DFT-PBEsol run on ordered Mg₀.₅Cd₀.₂₅Zn₀.₂₅O (P4mm) finished: single-crystal elastic constant C13 = 119.5 GPa, single-crystal elastic constant C33 = 202.8 GPa, single-crystal elastic constant C44 = 76.49 GPa
DFT-r2SCAN run on Lu₂Si₃N₄O₃ (P4̄2₁m) finished: single-crystal elastic constant C13 = 85.98 GPa, single-crystal elastic constant C33 = 308.9 GPa, single-crystal elastic constant C44 = 84.33 GPa, ν_H = 0.255, polycrystalline longitudinal elastic wave velocity v_l = 6.901 km s⁻¹, transverse acoustic velocity v_T in polycrystalline form = 3.956 km s⁻¹
DFT (LDA) run on B₂CTe (P3m1) finished: single-crystal elastic constant C13 = 57.88 GPa, single-crystal elastic constant C33 = 54.79 GPa, single-crystal elastic constant C44 = 15.10 GPa, ν_H = 0.259
DFT (LDA) run on 1T-NbS2 (P-3m1) finished: single-crystal elastic constant C13 = 20.90 GPa, single-crystal elastic constant C33 = 82.25 GPa, single-crystal elastic constant C44 = 34.38 GPa, ν_H = 0.191
DFT-PBEsol run on ZrGe4SiN8 (R3m) finished: single-crystal elastic constant C13 = 127.5 GPa, single-crystal elastic constant C33 = 421.6 GPa, single-crystal elastic constant C44 = 98.65 GPa, ν_H = 0.288, polycrystalline longitudinal elastic wave velocity v_l = 7.963 km s⁻¹, transverse acoustic velocity v_T in polycrystalline form = 4.347 km s⁻¹
DFT-r2SCAN run on ZnSnO₃ (R32) finished: single-crystal elastic constant C13 = 114.6 GPa, single-crystal elastic constant C33 = 268.8 GPa, single-crystal elastic constant C44 = 57.85 GPa, ν_H = 0.347, polycrystalline longitudinal elastic wave velocity v_l = 6.204 km s⁻¹, transverse acoustic velocity v_T in polycrystalline form = 3.002 km s⁻¹
PBE+D3(BJ) run on MoSeTe (P6₃mc) finished: single-crystal elastic constant C13 = 15.62 GPa, single-crystal elastic constant C33 = 72.11 GPa, single-crystal elastic constant C44 = 26.99 GPa, ν_H = 0.192
DFT-PBEsol run on YAlN₂ (P4/mmm) finished: single-crystal elastic constant C13 = 101.7 GPa, single-crystal elastic constant C33 = 364.2 GPa, single-crystal elastic constant C44 = 147.3 GPa
rev-vdW-DF2 run on Al2TeSe (R3m) finished: single-crystal elastic constant C13 = 11.20 GPa, single-crystal elastic constant C33 = 35.52 GPa, single-crystal elastic constant C44 = 8.81 GPa, ν_H = 0.254
DFT-r2SCAN run on WZ AlAs, lattice parameters set to GaAs values finished: single-crystal elastic constant C13 = 36.30 GPa, single-crystal elastic constant C33 = 163.9 GPa, single-crystal elastic constant C44 = 35.93 GPa, ν_H = 0.262, polycrystalline longitudinal elastic wave velocity v_l = 6.066 km s⁻¹, transverse acoustic velocity v_T in polycrystalline form = 3.444 km s⁻¹ [expt.: unstrained AlAs (F-43m): longitudinal speed of sound = 5.7 km/s (approximate, derived from GaAs/AlAs superlattice line frequencies with elastic model, along growth axis, Raman folded acoustic phonons); unstrained AlAs (zincblende, F-43m): Poisson's ratio = 0.3]
DFT-PBEsol run on ordered AlAs₀.₅Sb₀.₅ (P4̄m2) finished: single-crystal elastic constant C13 = 46.65 GPa, single-crystal elastic constant C33 = 92.16 GPa, single-crystal elastic constant C44 = 42.48 GPa, ν_H = 0.272, empirically predicted hardness H_V = 5.049 GPa, polycrystalline longitudinal elastic wave velocity v_l = 5.154 km s⁻¹
DFT-PBE run on hcp Al finished: single-crystal elastic constant C13 = 54.15 GPa, single-crystal elastic constant C33 = 117.2 GPa, single-crystal elastic constant C44 = 14.30 GPa, ν_H = 0.363, polycrystalline longitudinal elastic wave velocity v_l = 6.300 km s⁻¹, transverse acoustic velocity v_T in polycrystalline form = 2.920 km s⁻¹ [expt.: Al (Fm-3m): Poisson's ratio = 0.35 (polycrystal, 295 K), longitudinal speed of sound = 6.32 km/s (acoustic wave velocities), transverse speed of sound = 3080 m/s (mean value)]
DFT-r2SCAN run on Sc3InN4 (R-3m) finished: single-crystal elastic constant C13 = 96.61 GPa, single-crystal elastic constant C33 = 414.5 GPa, single-crystal elastic constant C44 = 118.3 GPa, ν_H = 0.226, polycrystalline longitudinal elastic wave velocity v_l = 8.496 km s⁻¹, transverse acoustic velocity v_T in polycrystalline form = 5.056 km s⁻¹
DFT-PBEsol run on CdInAlO₄ (R3m) finished: single-crystal elastic constant C13 = 126.5 GPa, single-crystal elastic constant C33 = 288.8 GPa, single-crystal elastic constant C44 = 23.51 GPa, ν_H = 0.389, polycrystalline longitudinal elastic wave velocity v_l = 5.869 km s⁻¹, transverse acoustic velocity v_T in polycrystalline form = 2.501 km s⁻¹
DFT-PBE run on ordered Sn₀.₅Ge₀.₅C₃ (P4̄2m) finished: single-crystal elastic constant C13 = 121.5 GPa, single-crystal elastic constant C33 = 523.8 GPa, single-crystal elastic constant C44 = 178.2 GPa, ν_H = 0.198, empirically predicted hardness H_V = 25.10 GPa, polycrystalline longitudinal elastic wave velocity v_l = 8.788 km s⁻¹
GFN1-xTB (tight binding) run on ordered Sn₀.₂Si₀.₈C (P3m1) finished: single-crystal elastic constant C13 = 80.27 GPa, single-crystal elastic constant C33 = 421.6 GPa, single-crystal elastic constant C44 = 92.61 GPa